First-principles data

Task: estimate the DFT (r2SCAN) result for an ultrathin sheet of Ga3Te2Se.
Answer: IP 5.40 eV

Q: What does hybrid DFT (HSE06) give for an orthorhombic-I HfO2(001) slab (space group Pbca, orthorhombic) (slab thickness = 15.1 Å)?
A: The IP is 8.23 eV.

Q: What does rSCAN give for a ZrSi3O8(100) slab (space group Cmmm, orthorhombic) (slab thickness = 9.1 Å)?
A: The IP is 7.21 eV.

Q: What does DFT (r2SCAN) give for an ultrathin sheet of Sn2Pt2Se7S (remark: doubtful)?
A: The IP is 5.78 eV.

Q: What does DFT-LDA give for a Pb5S4Se(110) slab (space group I4/mmm, tetragonal) (slab thickness = 8.8 Å)?
A: The IP is 4.55 eV.

Task: estimate the PBE+D4 result for a GaBNP(11-20) slab (space group R3m, rhombohedral) (slab thickness = 4.8 Å).
Answer: IP 5.23 eV

Q: What does PBE0@PBE give for a GeSiO4(001) slab (space group P21, monoclinic) (slab thickness = 14.3 Å)?
A: The IP is 9.92 eV.

Task: estimate the PW91 result for the (010) surface of Ga2Al3As2Sb3 (space group Cm) (6.4 Å film).
Answer: IP 4.88 eV

Task: estimate the hybrid DFT (HSE06) result for a B2NP(11-20) slab (space group R3m, rhombohedral) (slab thickness = 5.8 Å).
Answer: IP 5.94 eV

Q: What does HSE06@PBE give for a zinc-blende MgSe(110) slab (slab thickness = 12.6 Å)?
A: The IP is 6.85 eV.

Q: What does vdW-DF-cx give for an ultrathin sheet of TlAlBr4 (space group C2/m, monoclinic) (1L nanosheet)?
A: The IP is 6.30 eV.

Q: What does RPBE give for a wurtzite InAs(10-10) slab (slab thickness = 7.5 Å)?
A: The IP is 4.90 eV.
As measured, InAs (F-43m) has an ionisation energy of 5.3 eV (photoemission threshold).

Task: estimate the HSE06@PBE result for an ultrathin sheet of CdI2-type HfS2 (1L nanosheet).
Answer: IP 6.89 eV

Q: What does PBE+D3(BJ) give for a sheet of 3R-WS2 (space group R3m) (3 layers) (remark: doubtful)?
A: The IP is 5.03 eV.
In experiments on WS2 (R3m), the ionisation energy is 5.74 eV (film, 1 layer).

Task: estimate the hybrid DFT (HSE06) result for a Sr2NF(11-20) slab (space group R-3m, rhombohedral) (slab thickness = 7.6 Å).
Answer: IP 2.77 eV

Q: What does HSE06@PBE give for a GaAlP2(11-20) slab (space group R3m, rhombohedral) (slab thickness = 5.8 Å)?
A: The IP is 6.04 eV.

Q: What does DFT (PBE) give for an In2GaPAs2(11-20) slab (space group P3m1, trigonal) (slab thickness = 4.2 Å)?
A: The IP is 5.28 eV.

Task: estimate the r2SCAN+D3(BJ) result for a sheet of WSeTe (space group Pm) (2 layers).
Answer: IP 4.94 eV

Task: estimate the DFT (PBE) result for a Be3HgS2Se2(11-20) slab (space group R3m, rhombohedral) (slab thickness = 7.3 Å).
Answer: IP 5.53 eV

Q: What does r2SCAN+D3(BJ) give for a sheet of Bi2Sb2SeSTe4 (remark: doubtful)?
A: The IP is 5.95 eV.

Task: estimate the DFT (PBE) result for a Li2VO2F(110) slab (space group C2/m, monoclinic) (slab thickness = 7.9 Å).
Answer: IP 3.25 eV

Task: estimate the DFT-LDA result for an InAlO3(11-20) slab (space group R3m, rhombohedral) (slab thickness = 11.4 Å).
Answer: IP 6.72 eV

Q: What does DFT-LDA give for an ultrathin sheet of HfSSe?
A: The IP is 5.99 eV.

Q: What does PW91 give for an ultrathin sheet of AlCl3?
A: The IP is 7.75 eV.

Q: What does DFT-LDA give for a zinc-blende CuBr(110) slab (slab thickness = 6.1 Å)?
A: The IP is 5.32 eV.

Task: estimate the DFT (PBE) result for a Pb4S3Se(11-20) slab (space group R-3m, rhombohedral) (slab thickness = 8.6 Å).
Answer: IP 4.67 eV

Q: What does DFT (PBE) give for the (100) surface of SiGe (space group Pmma) (7.9 Å film, hydrogen-capped)?
A: The IP is 4.63 eV.

Task: estimate the DFT (PBEsol) result for an alpha-NaFeO2-type KBiS2(11-20) slab (slab thickness = 8.2 Å).
Answer: IP 4.48 eV

Q: What does rVV10 give for an ultrathin sheet of alpha-SnO (space group P4/nmm, tetragonal) (1L nanosheet)?
A: The IP is 5.59 eV.
When SnO (P4/nmm) is measured, the ionisation energy is 4.65 eV (film, p-type, measured in air, photoelectron spectroscopy in air).

Task: estimate the DFT (PBEsol) result for the (010) surface of Si2N2O (space group Cmc21) (11.0 Å film).
Answer: IP 6.36 eV

Task: estimate the HSEsol result for a sheet of WSTe (space group R3m) (1 layer) (remark: doubtful).
Answer: IP 6.22 eV

Q: What does revTPSS give for a sheet of CdSnS2 (space group R3m) (1 layer) (remark: doubtful)?
A: The IP is 6.21 eV.